Simulation summary

Calculations on monoclinic ZnMg$_{8}$Ce (space group C2/m, no. 12) with DFT-r2SCAN yield a volume per atom of 22.4 Å³ per atom.
Calculations on tetragonal Bi$_{2}$YO$_{4}$Cl (space group P4/mmm, no. 123) with r2SCAN+rVV10 yield a total magnetic moment per atom of 0.00 μB per atom.
Calculations on La12Co6In (space group Im-3) with DFT-r2SCAN yield a formation energy per atom of -0.08 eV atom⁻¹.
Calculations on xenotime-type ScAsO$_{4}$ with DFT-r2SCAN yield a formation energy per atom of -2.46 eV atom⁻¹.
Calculations on trigonal BiLiSe$_{2}$ (space group P$\bar{3}$m1, no. 164) with an optimally tuned hybrid (PBE-based) yield a tuned amount of Fock exchange in the short range of 23.0 % and a spread Ω of the Wannier function used in the optimal tuning of 3.61 Å².
With r2SCAN, harmonic, we obtain for RbBF4 (space group I-4) a lowest zone-centre optical mode frequency calculated with r2SCAN (negative if imaginary) of 72 1/cm, a highest zone-centre mode frequency from r²SCAN, neglecting LO–TO splitting of 1050 1/cm, a minimum r2SCAN phonon frequency at cell-doubling zone-boundary points (negative if imaginary) of 7 1/cm, a phonon ω$_{min}$ (r2SCAN, negative if imaginary, else 0) of 0 1/cm, a highest lattice vibrational frequency from the r2SCAN meta-GGA of 1144 1/cm and a mode-averaged phonon frequency ω$_{avg}$ from the r2SCAN meta-GGA of 391 1/cm.
With DFT-r2SCAN, we obtain for NaLiFe2Cl6 (space group Pmn21) a volume per atom of 21.3 Å³ per atom.
Calculations on rhombohedral CsAtF$_{6}$ (space group R$\bar{3}$, no. 148) with r2SCAN+rVV10 yield a formation energy per atom of -2.28 eV atom⁻¹.
Calculations on VMn (space group Cmmm) with DFT-r2SCAN yield a density of 6.52 g/cm3, an energy above the convex hull of competing phases of 99 meV atom⁻¹, an E$_{coh}$ per atom of 4.08 eV atom⁻¹ and an electronic density of states at the Fermi level N(E$_{F}$) of 0.46 per eV per atom.
With r2SCAN+rVV10, we obtain for monoclinic MgCu$_{2}$O$_{4}$ (space group C2/m, no. 12) a density of 5.13 g/cm3, an energy above the convex hull of competing phases of 60 meV atom⁻¹ and an E$_{coh}$ per atom of 4.35 eV atom⁻¹.
With DFT-r2SCAN, we obtain for monoclinic W$_{7}$Fe$_{3}$N$_{12}$ (space group C2/m, no. 12) (remark: the magnetic order is undecided) a total magnetic moment per atom of 0.54 μB per atom.
With r2SCAN+rVV10, we obtain for monoclinic Ti$_{2}$HgN$_{2}$Cl$_{4}$ (space group P2$_{1}$/c, no. 14) a volume per atom of 20.5 Å³ per atom.
Calculations on cubic TaKO$_{3}$ with DFT-HSE06 yield a total magnetic moment per atom of 0.00 μB per atom.
Calculations on tetragonal Pd$_{2}$MgY$_{2}$ (space group P4/mbm, no. 127) with DFT-r2SCAN yield a formation energy per atom of -0.78 eV atom⁻¹.
Calculations on orthorhombic InCo$_{4}$As$_{3}$ (space group Imm2, no. 44) with DFT-r2SCAN yield a density of 8.52 g/cm3, an energy above the convex hull of competing phases of 74 meV atom⁻¹, an E$_{coh}$ per atom of 3.87 eV atom⁻¹ and an electronic density of states at the Fermi level N(E$_{F}$) of 0.36 per eV per atom.
With DFT-r2SCAN, we obtain for tetragonal CoFeLiGe (space group I$\bar{4}$m2, no. 119) a largest atom-resolved magnetic moment of 2.78 Bohr magnetons, a J$_{s}$ of 0.00 T, an unsigned degree of spin polarisation at E$_{F}$ of 0.0 % and a magnetic energy difference ΔE = E$_{other}$ − E$_{FM}$ (lowest-energy other order) of -114 meV per magnetic atom.
With DFT-r2SCAN, we obtain for tetragonal BiIn$_{3}$Au (space group P4/nmm, no. 129) a volume per atom of 27.0 Å³ per atom.
Calculations on TaCrGe (space group P-62m) with DFT-r2SCAN yield a shear modulus of 92.9 GPa and a Young's modulus of 233 GPa.
Calculations on tetragonal HfCu$_{2}$O$_{4}$ (space group I4$_{1}$/a, no. 88) with DFT-r2SCAN yield a bulk modulus of 220 GPa.
Calculations on Na2WO4 (space group Fd-3m) with DFT-r2SCAN yield a volume per atom of 13.4 Å³ per atom. In experiments on it, the volume is 13.59 Å³/atom (298 K, diffraction).
With DFT-PBE, we obtain for orthorhombic LaSbTe (space group Pnma, no. 62) a formation energy per atom of -1.28 eV atom⁻¹.
Calculations on Li2Y3CuSn3 (space group Amm2) with DFT-r2SCAN yield a density of 5.63 g/cm3, an E$_{coh}$ per atom of 3.95 eV atom⁻¹ and an electronic density of states at the Fermi level N(E$_{F}$) of 0.111 per eV per atom.
Calculations on tetragonal Bi$_{2}$OS$_{2}$ (space group P4/nmm, no. 129) with DFT-HSE06 yield a theoretical band gap E$_{g}$ of 1.30 eV. Measurements on Bi2OS2 (P4/nmm) find an optical gap of 0.99 eV (from a Tauc plot that assumes a direct transition, at an unstated temperature, by diffuse reflectance, on a powder).
With DFT-r2SCAN, we obtain for hexagonal MgScSi (space group P$\bar{6}$2m, no. 189) a density of 2.81 g/cm3, an energy above the convex hull of competing phases of 113 meV atom⁻¹, an E$_{coh}$ per atom of 3.94 eV atom⁻¹ and an electronic density of states at the Fermi level N(E$_{F}$) of 0.48 per eV per atom.